First-principles data

hexagonal SrCaNI [P6_3mc, no. 186] | r2SCAN | lattice constant a: 3.906 Å | lattice constant c: 15.03 Å
tetragonal PtAu4Ag4 [I4/mmm, no. 139] | r2SCAN | lattice constant a: 8.600 Å | lattice constant c: 4.164 Å | density: 15.25 g/cm³ | mean distance to the nearest neighbour: 2.837 Å | shortest distance between two atoms: 2.837 Å
tetragonal Hf4NiSi [I422, no. 97], platinum substitutional on nickel, 1/4 substitution | r2SCAN | lattice constant a: 6.448 Å | lattice constant c: 5.333 Å | mean distance from the doped site to its 10 nearest neighbours: 2.790 Å | change in volume per atom: 1.263 %
rhombohedral perovskite LaNiO3, tellurium substitutional on nickel, 7.14% Te-doped | r2SCAN | lattice constant a: 5.511 Å | lattice constant c: 13.18 Å | mean distance from the doped site to its 6 nearest neighbours: 1.909 Å | change in volume per atom: 2.538 %
cubic YScPt2 [Fm-3m, no. 225], hafnium substitutional on scandium, 1/8 substitution | r2SCAN | lattice constant a: 6.787 Å | mean distance from the doped site to its 8 nearest neighbours: 2.844 Å | change in volume per atom: 0.349 %
monoclinic Ru4Ni3 [C2/m, no. 12] | r2SCAN | lattice constant a: 8.575 Å | lattice constant b: 2.635 Å | lattice constant c: 7.648 Å | density: 11.21 g/cm³ | mean distance to the nearest neighbour: 2.542 Å | β of the conventional cell: 95.66 °
SrRu2O6 [P-31m] | r2SCAN | lattice constant a: 5.257 Å | lattice constant c: 5.116 Å [measured: a = 5.201, c = 5.23 Å (293 K, X-ray powder diffraction)]
tetragonal YScIn2N4 [P4mm, no. 99] | r2SCAN | lattice constant a: 3.335 Å | lattice constant c: 9.268 Å